Simulation summary

GaAl2N3 (P3m1) by DFT-PBE => computed max. energy gap near EF 3.326 eV, computed electronic gap between occupied and empty levels 3.326 eV; vs experiment: GaAl2N3 (alloy, P63mc): band gap = 4.87 eV (film, optical transmittance and reflectance)
Ta3Ti2C5 (C2/m), neutral Ta vacancy (site 1 of 2), 30-atom cell, from the pure elements by PET-OMat-S (machine-learned potential) => energy of formation 5.34 eV
SrCaAl2O6 (P4/mmm), neutral Al vacancy, 30-atom cell, from the pure elements by r2SCAN+D3(BJ) (remark: doubtful: it includes the strain energy of another functional's geometry) => energy of formation 12.27 eV
diamond cubic Si (Fd-3m), (001) surface, 9.6 Å film, hydrogen-capped by optB86b-vdW => computed band gap 1.34 eV; vs experiment: bulk Si (crystalline, Fd-3m): band gap = 1.1 eV
TiSTe (P3m1), sheet, 1 layer by DFT (r2SCAN) => electron work function 5.08 eV
tetragonal ordered Mg0.5Zn0.5O(110) slab (P4/mmm), 8.6 Å slab by vdW-DF-C09 => VBM depth below vacuum 4.59 eV
cubic tantalum metal(110) slab (Im-3m), 9.3 Å slab by DFT (r2SCAN) => DOS near EF (about ±0.2 eV) 1.228 states/eV per atom
orthorhombic zirconium pentatelluride (Cmcm), ultrathin sheet, 1L nanosheet by PBE+D3(BJ) => cleavage energy Ecl 0.37 J m-2
monoclinic Sn2Pb2Si4C5Ge3 (Pm) by MACE-MPA-0 (machine-learned potential) => mean atomic volume 17.7 Å³ per atom
TiNbB2 (Pmn21), (100) surface, 9.3 Å film by DFT-PBE => surface formation energy 3.25 J m-2
monoclinic Co2Ni3Si10 (C2/m), Fe(Ni) center (site 2 of 2), substituted fraction x = 1/6 by SevenNet-l3i5 (machine-learned potential) => substitutional energy -0.51 eV
orthorhombic AuSn2Sb2(100) slab (Aea2), 6.6 Å slab by DFT-PBEsol => surface formation energy 0.39 J m-2